| Compound | Symmetry | Case | Method | Result | experiment |
|---|---|---|---|---|---|
| W3TaS2Se6 | P-6m2 | antimony substituting for selenium (Sb_Se) (site 1 of 3), substitution level 1/18 | r2SCAN+D3(BJ) | substitution energy E_sub 2.1 eV | - |
| Au (gold) | R-3m | - | GGA-PBEsol | atomic volume 17 Å³/atom | Au (Fm-3m): volume = 16.88 Å³/atom (293 K, diffraction) |
| Ni3Pt4W2 | - | thin film exposing the (100) face, ~8 Å thick, indexed on the ordered crystal's axes, outermost Ni replaced by Pd | GGA-PBEsol | ⟨d_NN⟩ 2.529 Å; out-of-plane distance between the outermost atoms 7.119 Å; substituent–host nearest-neighbor distance in the film 2.648 Å | - |
| Ga5AuTi6 | Immm | (001) slab, film 11.8 angstroms in thickness | DFT-LDA | electronic DOS in a window of about ±0.2 eV centered on the Fermi energy 0.965 states/eV per atom | - |
| Y4CTe2 | P-1 | - | r²SCAN | lattice parameter a 3.914 Å; cell parameter along the b axis 6.418 Å; unit-cell parameter c 7.979 Å | - |
| Sc2MgB6 | P6/mmm | (10-10) slab, film 14.0 angstroms in thickness | WC | work function φ 3.5 eV | - |
| Sr2AlNbO6 | I4/m | neutral O vacancy (site 2 of 2), 40-atom cell | GGA-PBEsol | mean outward NN displacement Δr around the defect -0.016 Å; largest displacement magnitude among host-lattice atoms 0.102 Å | - |
| Ta2AuAl | P4/mmm | - | MACE-MPA-0 (machine-learned potential) | atomic volume 17 Å³/atom | - |
| CdPb5Se3Te3 | P3m1 | neutral vacancy on the tellurium sublattice (V_Te) (site 3 of 3), 36 atoms/cell | GGA-PBEsol | computed largest gap near E_F 0.315 eV; computed energy gap between occupied and unoccupied states 0.315 eV | - |
| Al5Ni4Co | C2/m | - | r2SCAN+rVV10 | electronic DOS in a window of about ±0.2 eV centered on the Fermi energy 0.473 states/eV per atom | - |
| SrKBrI2 | Cmcm | - | HSE | formation energy from the elements -2.0 eV per atom | - |
| In2Na2SiS6 | Cc | neutral sulfur self-interstitial (S_i), 44-atom cell, μ_i = μ_i(pure element) | r²SCAN | formation energy 1.0 eV | - |